Simulation summary

1. NbNiGe (Pnma), +2% biaxial strain in the (001) plane: r2SCAN lattice constant a 6.420 Å, lattice constant b 3.830 Å, lattice constant c 7.043 Å, density 8.601 g/cm³, mean distance to the nearest neighbour 2.455 Å, shortest distance from Nb to its first shell of neighbours 2.690 Å
2. C22H14N2O2S (C2/c), +1.6% biaxial strain in the (100) plane: r2SCAN+D3(BJ) lattice constant a 19.00 Å, lattice constant b 11.08 Å, lattice constant c 8.549 Å, density 1.428 g/cm³, mean distance to the nearest neighbour 1.175 Å, shortest distance from O to its first shell of neighbours 1.434 Å [expt.: C22H14N2O2S (C2/c): a = 19.249, b = 11.102, c = 8.547 Å (single crystal, 293.1 K, single-crystal X-ray diffraction, on the paper's own axes)]
3. Ba$_{4}$TiRu$_{3}$O$_{12}$ (barium titanium ruthenium oxide) (R$\bar{3}$m), 5 GPa: r2SCAN lattice constant a 5.666 Å, lattice constant c 28.16 Å, density 6.951 g/cm³, mean distance to the nearest neighbour 2.144 Å, shortest distance from Ba to its first shell of neighbours 2.769 Å, longest distance from Ba to its first shell of neighbours 2.955 Å
4. Ba$_{2}$SrHf$_{3}$O$_{9}$ (barium strontium hafnium oxide) (P4/mmm), 6 GPa: r2SCAN lattice constant a 4.101 Å, lattice constant c 12.30 Å, density 8.362 g/cm³, mean distance to the nearest neighbour 2.212 Å, shortest distance from Hf to its first shell of neighbours 2.017 Å, longest distance from Hf to its first shell of neighbours 2.070 Å
5. RuCo$_{2}$GeSi$_{2}$ (Amm2): PBEsol lattice constant a 2.857 Å, lattice constant b 4.039 Å, lattice constant c 12.12 Å, density 8.254 g/cm³, mean distance to the nearest neighbour 2.438 Å, shortest distance from Si to its first shell of neighbours 2.407 Å
6. In$_{2}$Ga$_{2}$BAs$_{5}$ (R3m), -1.5% biaxial strain parallel to (0001): r2SCAN lattice constant a 3.961 Å, lattice constant c 50.17 Å, density 5.512 g/cm³, mean distance to the nearest neighbour 2.373 Å, shortest distance from As to its first shell of neighbours 2.054 Å, longest distance from As to its first shell of neighbours 2.631 Å
7. Lu2ScAlO6 (C2/m), +1.5% uniaxial strain along [010]: r2SCAN lattice constant a 9.254 Å, lattice constant b 5.446 Å, lattice constant c 5.288 Å, density 7.710 g/cm³, mean distance to the nearest neighbour 1.977 Å, shortest distance from Lu to its first shell of neighbours 2.159 Å
8. InAl$_{5}$Sb$_{6}$ (indium aluminum antimonide) (Pm), -1% biaxial strain parallel to (001): PBEsol lattice constant a 7.545 Å, lattice constant b 4.362 Å, lattice constant c 10.84 Å, density 4.565 g/cm³, mean distance to the nearest neighbour 2.666 Å, shortest distance from Sb to its first shell of neighbours 2.633 Å
9. TaVSi$_{6}$C$_{8}$ (Pm), ε_[100] = +1.5%, uniaxial: r2SCAN lattice constant a 5.470 Å, lattice constant b 3.106 Å, lattice constant c 10.61 Å, density 4.648 g/cm³, mean distance to the nearest neighbour 1.909 Å, shortest distance from Ta to its first shell of neighbours 2.045 Å
10. Ag-In-Sn compound Ag$_{5}$In$_{2}$Sn (I4/mmm): r2SCAN lattice constant a 7.190 Å, lattice constant c 6.124 Å, density 9.313 g/cm³, mean distance to the nearest neighbour 2.967 Å
11. ordered Sb$_{2}$S$_{0.5}$Se$_{2.5}$ (C2/m): r2SCAN lattice constant a 18.40 Å, lattice constant b 4.050 Å, lattice constant c 7.961 Å, density 5.208 g/cm³, mean distance to the nearest neighbour 2.651 Å, β of the conventional cell 100.8 °
12. Sn7Se5Te2 (R-3m): r2SCAN lattice constant a 4.330 Å, lattice constant c 74.06 Å, density 6.135 g/cm³, mean distance to the nearest neighbour 3.048 Å, shortest distance from Te to its first shell of neighbours 3.153 Å, longest distance from Te to its first shell of neighbours 3.154 Å
13. Cs$_{3}$Cl$_{2}$Br (P$\bar{6}$m2): PBEsol lattice constant a 4.787 Å, lattice constant c 12.86 Å, density 3.576 g/cm³, mean distance to the nearest neighbour 3.479 Å, shortest distance from Br to its first shell of neighbours 3.564 Å, longest distance from Br to its first shell of neighbours 3.564 Å
14. orthorhombic cesium lead bromide (Pnma), ε_[001] = +1%, uniaxial: r2SCAN lattice constant a 9.811 Å, lattice constant b 4.603 Å, lattice constant c 17.11 Å, density 4.984 g/cm³, mean distance to the nearest neighbour 3.118 Å, shortest distance from Pb to its first shell of neighbours 2.870 Å [expt.: CsPbBr3 (Pnma): a = 8.261 Å (powder XRD, on the paper's own axes); unstrained CsPbBr3 (orthorhombic, Pnma): density 4.87 g/cm³ (300 K)]
15. MgCuZn$_{2}$O$_{4}$ (magnesium copper zinc oxide) (I$\bar{4}$2m), 6 GPa: r2SCAN lattice constant a 4.409 Å, lattice constant c 9.314 Å, density 5.184 g/cm³, mean distance to the nearest neighbour 1.943 Å, shortest distance from Cu to its first shell of neighbours 1.954 Å, longest distance from Cu to its first shell of neighbours 1.954 Å
16. Ni-Ag-Pd-Sn compound Ni$_{4}$AgPdSn$_{8}$ (C2/m), -3% biaxial strain parallel to (001): r2SCAN lattice constant a 17.44 Å, lattice constant b 4.057 Å, lattice constant c 7.503 Å, density 8.811 g/cm³, mean distance to the nearest neighbour 2.587 Å, shortest distance from Ag to its first shell of neighbours 2.573 Å